DFT results

1. Al7AsSb6 (R3m, no. 160), V_{Al}^× defect (site 2 of 7), supercell size: 42 atoms: r2SCAN (remark: doubtful: the moment doesn't fit the electron count, so bands are partly filled on this k-mesh) theoretical maximum gap around the Fermi energy 1.036 eV, theoretical E_LUMO − E_HOMO 0.000 eV
2. ordered GaP0.6As0.4 (R3m, no. 160): LDA (remark: doubtful: it includes the strain energy of another functional's geometry) formation energy per atom -0.36 eV atom⁻¹
3. ordered W0.25Mo0.75S2 (Pmm2, no. 25), S_{i}^× defect, 24-atom cell, chemical potentials of the pure elements: PBE (remark: doubtful: it includes the strain energy of another functional's geometry) formation enthalpy 3.61 eV
4. Th-Co-Ga compound ThCoGa4 (Cmcm, no. 63), (110)-oriented surface, 4.0 Å thick film: MACE-MPA-0 (machine-learned potential) surface energy per unit area 1.12 J/m^2
5. TiSi2TaC4 (P3m1, no. 156): PBE unit cell dimension a 3.226 angstrom, unit-cell edge length c 10.81 angstrom
6. VWSi4 (vanadium tungsten silicide) (Cmmm, no. 65), (010)-oriented surface, 7.8 Å thick film: PBEsol surface energy per unit area 2.56 J/m^2
7. Mg2TiSn3O10 (magnesium titanium tin oxide) (Cm, no. 8): PBE (remark: doubtful: it includes the strain energy of another functional's geometry) formation energy per atom -2.02 eV atom⁻¹
8. GeBiTe2 (P2/m, no. 10), (110)-oriented surface, 12.3 Å thick film: PBEsol surface energy per unit area 0.10 J/m^2
9. In-Sn-Pb compound In4Sn3Pb (I-42m, no. 121), Bi_{Pb} defect, 1/4 substitution: LDA (remark: doubtful: it includes the strain energy of another functional's geometry) substitution energy E_sub -0.19 eV
10. Ag (Fm-3m): revPBE atomic volume 18.4 Å³ per atom [measured: volume 17.05 Å³/atom (293 K, diffraction)]
11. HfO2 (Pca21), (100) surface, 10.5 Å film: PBE mean distance to the closest neighbouring atom 2.019 angstrom, geometric slab thickness excluding atomic radii 10.28 angstrom, minimum interatomic distance 1.973 angstrom
12. Ge2Si (C2/c, no. 15), (001)-oriented surface, H-passivated thin film, t = 16.2 Å: r2SCAN electron affinity 3.53 eV
13. ordered GeS0.2Te0.8 (Cm, no. 8), (010)-oriented surface, 4.1 Å thick film: HSE06@PBE theoretical electronic band gap 0.91 eV
14. ordered Hf0.5Zr0.5Se2 (P21/m, no. 11), (010)-oriented surface, 5.9 Å thick film: r2SCAN ionisation energy 5.20 eV
15. anti-NiAs-type NbN, (10-10)-oriented surface, 10.3 Å thick film: PBE vacuum work function 3.66 eV [measured: NbN (phase not stated): work function 3.92 eV]
16. TiTaAlC (titanium tantalum aluminum carbide) (P-3m1, no. 164), (11-20)-oriented surface, 7.7 Å thick film: PBE electronic density of states near the Fermi level (within about 0.2 eV) 0.625 states/eV per atom
17. hcp Pd (P63/mmc): PBE electronic density of states near the Fermi level (within about 0.2 eV) 2.425 states/eV per atom, average v_F 2.168 10⁵ m/s
18. FeNbSe4 (iron niobium selenide) (Cm, no. 8), 2D sheet, 2L: PBEsol (remark: doubtful) electronic density of states near the Fermi level (within about 0.2 eV) 0.300 states/eV per atom
19. beta-Co, (111)-oriented surface, 6.0 Å thick film: PBEsol magnetization M 1.73 μ_B/atom
20. InGa2Al3P6 (indium gallium aluminum phosphide) (Cm, no. 8): PBEsol (remark: doubtful: it includes the strain energy of another functional's geometry) formation energy per atom -0.44 eV atom⁻¹
21. HfTa2C3 (Immm): PET-OMAD-S (machine-learned potential) minimum optical phonon frequency ω_min at the Γ point (imaginary modes negative) 119.9 1/cm
22. K2MnS2 (Ibam), As substituting for S, 25% As: HSE06 (remark: not the ground state) theoretical maximum gap around the Fermi energy 1.415 eV, theoretical E_LUMO − E_HOMO 0.621 eV, net spin magnetization integrated over the cell 9 Bohr magnetons, maximum site-projected spin moment 4.211 Bohr magnetons
23. Au-Ag compound Au2Ag (Immm, no. 71), (010)-oriented surface, 4.1 Å thick film: PW91 vacuum work function 4.85 eV
24. InAs, (110) film, about 9 Å thick, with N for the outermost As: HSE06@PBE ionisation energy 5.23 eV
25. beta-Ga2O3 (C2/m), (100) surface, 17.9 Å film: PBE+D3(BJ) (remark: doubtful: it includes the strain energy of another functional's geometry) surface energy per unit area 0.84 J/m^2
26. BaTi2As2O (P4/mmm, no. 123), Mn_{Ti} defect, 1/8 substitution: PBEsol unit cell dimension a 4.000 angstrom, unit-cell edge length c 7.215 angstrom, ⟨d⟩ from the doped site to its 2 NNs 1.968 angstrom, change in average atomic volume -0.967 %
27. Na3HF2 (C2/m, no. 12), (001)-oriented surface, 19.0 Å thick film: HSE06@PBE electron affinity 0.71 eV
28. ordered Cd0.5Hg0.5S0.5Se0.5 (R3m, no. 160), (11-20)-oriented surface, 8.5 Å thick film: HSE06 theoretical minimum direct energy gap 1.908 eV
29. cubic BaSnO3 (Pm-3m), neutral Sn vacancy, 40-atom cell, from the pure elements: MS2 (remark: doubtful: it includes the strain energy of another functional's geometry) formation enthalpy 11.47 eV
30. AlB2-type HfB2 (P6/mmm), (11-20) surface, 4.7 Å film: LDA (remark: doubtful: it includes the strain energy of another functional's geometry) surface energy per unit area 4.03 J/m^2
31. Bi3V3N8 (bismuth vanadium nitride) (Pm, no. 6), neutral vanadium self-interstitial, supercell size: 28 atoms: SCAN net spin magnetization integrated over the cell 1 Bohr magnetons, maximum site-projected spin moment 0.523 Bohr magnetons
32. CuInSe2 (P3m1), (11-20) surface, 8.1 Å film: PBEsol ionisation energy 5.12 eV [measured: CuInSe2 (I-42d): ionisation energy 5.65 eV (single crystal, (011) face, photoelectron spectroscopy)]